First-principles data

| formula | symmetry | functional | volume per atom [Å³/atom] | measured |
|---|---|---|---|---|
| AgCoF5 | C2/m | r²SCAN+U | 14.2 | AgCoF5 (C2/c): volume = 13.41 Å³/atom (293 K, diffraction) |
| trimagnesium diphosphide (Mg3P2) | P42/nmc | r2SCAN | 21.8 | Mg3P2 (Pn-3m): volume = 20.75 Å³/atom (diffraction) |
| Tl2TbHoS4 | P2/m | r²SCAN+rVV10 | 25.6 | - |
| Tl3Y2ScTe6 | C2/m | r²SCAN+rVV10 | 33.1 | - |
| Au5Al3 | Cm | r2SCAN | 17.6 | - |
| Mn2PtSe6 | C2/m | r²SCAN+rVV10 | 22.1 | - |
| FeInO3 | Pnma | r²SCAN+U | 10.8 | FeInO3 (P63/mmc): volume = 11.67 Å³/atom (296 K, diffraction) |
| MgPd2Al | P4/mmm | r2SCAN | 15.0 | - |
| rubidium hydrogen selenate (RbHSeO4) | P1 | r2SCAN | 16.1 | volume = 16.14 Å³/atom (diffraction) |
| ErPN2 | P21/m | r2SCAN | 14.1 | - |
| Cs2CuNbS4 | Fddd | r²SCAN+rVV10 | 30.1 | - |
| Hf3Zr3ZnSb2 | P-62m | r2SCAN | 21.4 | - |
| CaGeSiO5 | C2/c | r2SCAN | 10.8 | - |
| Ba2ZnSbTe5 | Cmc21 | r²SCAN+rVV10 | 35.0 | - |
| V2NiRh | P4/mmm | r2SCAN | 12.5 | - |
| CsCr(AsO4)2 | C2/m | r²SCAN+U | 16.0 | - |